crystal	symmetry	theory	result	lab value
RbLuS<sub>2</sub>	P6<sub>3</sub>/mmc	PET-OMat-S (machine-learned potential)	mean atomic volume 26.4 Å^3/atom	RbLuS2 (R-3m): volume 26.25 Å³/atom (293 K, diffraction)
La<sub>2</sub>GaSn	Amm2	SevenNet-l3i5 (machine-learned potential)	K<sub>0</sub> 46 GPa	-